* Sn2SSe (R3m), neutral sulfur vacancy (VS), 28-atom cell: hybrid DFT (HSE06) calculated widest gap near the Fermi level 0.283 eV, calculated gap between filled and empty levels 0.251 eV
* SrNiGe2 (R-3m), neutral strontium vacancy (VSr), 32-atom cell, from the pure elements: PET-OMat-S (machine-learned potential) formation energy 2.44 eV
* HfLi4Hg (C2/m): MACE-MPA-0 (machine-learned potential) formation energy 0.08 eV/atom
* Hf3Ta2S2Se8 (Cm), atomically thin sheet, 2 layers: r2SCAN+rVV10 work function 5.35 eV
* TaSnS2Se2 (P-3m1), Br substituting for S, 1 in 8: PET-OMat-S (machine-learned potential) (remark: doubtful: it includes the strain energy of another functional's geometry) substitution energy 0.17 eV
* V3Cr2 (I4/mmm), iron-for-chromium substitution (Fe_Cr), 1 in 10: HSE12 density of states within about 0.4 eV of the Fermi level 0.759 states/eV per atom
* Mg3RhCu2 (P4/mmm), (110) surface plane, 8.9 Å film: r2SCAN+SOC (remark: doubtful) density of states within about 0.2 eV of the Fermi level 0.606 states/eV per atom
* Mo3Pd13 (Amm2), nickel-for-palladium substitution (NiPd) (site 1 of 7), 1 in 26: DFT-PBEsol substitution energy 0.27 eV
* calcium indium oxide (CaIn2O4) (Cmcm): DD-RSH-CAM calculated widest gap near the Fermi level 4.306 eV, calculated gap between filled and empty levels 4.306 eV [expt.: CaIn2O4 (orthorhombic, Pnma): band gap = 3.88 eV (powder, diffuse reflectance)]
* Sn3GeSi10 (Cm), neutral hydrogen in an interstitial position (H_i), 42-atom cell, from the pure elements: DFT (LDA) (remark: doubtful: it includes the strain energy of another functional's geometry) formation energy 0.59 eV
* Be6Mn8Si6O24SeS (P23): LAK (remark: not the ground state) largest spin moment on one atom 4.528 μB
* Ag2Zn2InGa (Pm): BEEF-vdW density of states within about 0.4 eV of the Fermi level 0.346 states/eV per atom, energy of mixing from AgZnGa and AgZnIn in the P3m1 structure 4.779 meV/atom
* YNiGa (Pnma), (010) surface plane, 8.5 Å film: v2-sregTM density of states within about 0.2 eV of the Fermi level 0.699 states/eV per atom
* Ba2GaAsP (Pmmn), (100) surface plane, 8.6 Å film: DFT-PBEsol ionization potential 3.69 eV
* TaNb5As3P3 (Imm2), neutral phosphorus vacancy (VP) (site 1 of 3), 48-atom cell, from the pure elements: DFT-PBEsol formation energy 4.58 eV
* La2Co2GeSi (P4mm), neutral cobalt vacancy (VCo), 24-atom cell, from the pure elements: DFT (r2SCAN) (remark: doubtful) formation energy 1.04 eV
* ScNiF5 (C2/c), neutral helium in an interstitial position (He_i), 28-atom cell: DFT-PBEsol (remark: not the ground state; doubtful) calculated widest gap near the Fermi level 1.707 eV
* InAlPSb (P2221): PET-OMat-S (machine-learned potential) bulk modulus 53 GPa
* LaNbO4 (P2/c), neutral La vacancy, 24-atom cell: hybrid DFT (HSE06) (remark: doubtful) calculated widest gap near the Fermi level 2.069 eV [expt.: undoped LaNbO4 (monoclinic fergusonite, C2/c): band gap = 4.35 eV (powder, UV-vis diffuse reflectance)]
* Rb2ReCl6 (Fm-3m), (111) surface plane, 17.2 Å film: r2SCAN+D3(BJ) (remark: not the ground state; doubtful: it includes the strain energy of another functional's geometry) surface energy 0.16 J/m2
* Hf6MnAs2 (P-62m), phosphorus-for-arsenic substitution (PAs), 1 in 6: r2SCAN+rVV10 density of states within about 0.4 eV of the Fermi level 0.620 states/eV per atom, spin polarisation near the Fermi level -0.03 %, net spin moment of the cell 8.451 μB, largest spin moment on one atom 2.522 μB
* wurtzite-derived zinc silicon nitride, tin-for-zinc substitution (SnZn), 1 in 8: B3PW91 calculated gap between filled and empty levels 2.615 eV
* copper(II) metavanadate (CuV2O6) (P-1), (110) surface plane, 12.8 Å film: DFT-PBEsol largest spin moment on one atom 0.580 μB
* In5P2AsSb2 (Cm), selenium-for-phosphorus substitution (SeP), 1 in 6: hybrid DFT (HSE06) (remark: doubtful) substitution energy 0.14 eV